DFT results

* hawleyite (CdS): PBE+D4 birefringence (n_e − n_o) 0.000 [experiment: CdS (P63mc): size of the birefringence = 0.023 (cadmium yellow pigment)]
* Pb2SeTe (P4/mmm), -0.75% uniaxial strain along [110]: PET-OMAD-S (machine-learned potential) (remark: without LO-TO splitting) highest-frequency Γ mode without LO–TO splitting 84 cm-1
* tetragonal CaPd2As2 (I4/mmm, No. 139), under biaxial strain of -4.5% in the (001) plane, other dimensions fixed: rSCAN mean density of states in a window of roughly ±0.2 eV centred on E_F 0.365 states/eV per atom, strain energy E_s 55.80 meV/atom, average of the two in-plane principal stresses (tension taken as positive) -11.70 GPa
* orthorhombic Mn5FeSi2 (Amm2, No. 38): r2SCAN+rVV10 net magnetic moment μ 2.20 μB per atom
* tetragonal Fe (I4/mmm, No. 139), uniaxial strain ∥ [001]: +2.4%: PBE mean density of states in a window of roughly ±0.4 eV centred on E_F 1.209 states/eV per atom, max. Γ phonon freq. (computed cell) 269.4 cm-1, maximum spin magnetic moment on a single atom 1.660 Bohr magnetons, tension-positive uniaxial stress 5.303 GPa [experiment: unstrained Fe (γ (fcc), Fm-3m): ordered moment = 0.7 μB (for Fe, approximate, metastable γ-Fe at low temperature)]
* TaSe2 (Pa-3): r2SCAN V/N 21.5 Å³ per atom [experiment: TaSe2 (P63/mmc): volume = 21.75 Å³/atom (diffraction)]
* hexagonal TiNbAlC (P-6m2, No. 187), biaxial ε_∥ = +1%, (0001) plane: TPSS mean density of states in a window of roughly ±0.2 eV centred on E_F 0.348 states/eV per atom, strain energy E_s 2.700 meV/atom, average of the two in-plane principal stresses (tension taken as positive) 3.357 GPa
* orthorhombic TaMo (Cmmm, No. 65), sheared by +2.4% between the [100] and [010] axes: EAM (force field) (remark: without LO-TO splitting) highest-frequency Γ mode without LO–TO splitting 224 cm-1
* Hf2GeSiO8 (I-4): MACE-MPA-0 (machine-learned potential) B_0 223 GPa
* sinoite (Si2N2O), biaxial ε_∥ = +3%, (001) plane: PBEsol lattice parameter along the a axis 9.199 Å, lattice constant b 5.687 Å, cell parameter along the c axis 4.813 Å, crystallographic density D_x 2.643 g/cm^3, mean NN distance 1.687 Å, minimum distance from Si to its nearest neighbors 1.655 Å [experiment: Si2N2O (Cmc21): a = 8.871, b = 5.491, c = 4.85 Å (diffraction, on the paper's own axes); unstrained Si2N2O (sinoite, Cmc21): density = 2.84 g/cm³ (calculated from X-ray cell)]
* tetragonal Sn5MgO6 (P4mm, No. 99): r2SCAN+D3(BJ) electron effective mass 0.37 m_e
* CoPdSi2 (P21): PBEsol V/N 12.2 Å³ per atom
* WZ InP: Vashishta (force field) V/N 25.8 Å³ per atom [experiment: InP (F-43m): volume = 25.27 Å³/atom (diffraction)]
* rhombohedral V4MoN5 (R-3m, No. 166): PBE crystallographic density D_x 6.790 g/cm^3, mean NN distance 2.061 Å, lattice parameter along the a axis 2.926 Å, cell parameter along the c axis 36.60 Å, average distance from the V site to its 6 nearest neighbors 2.062 Å
* monoclinic TiTaC2 (P2/m, No. 10), uniaxial strain ∥ [001]: +0.75%: PBE mean density of states in a window of roughly ±0.4 eV centred on E_F 0.293 states/eV per atom
* rock-salt LaAs, biaxial ε_∥ = +4.5%, (001) plane: revPBE (remark: doubtful) mean density of states in a window of roughly ±0.2 eV centred on E_F 0.056 states/eV per atom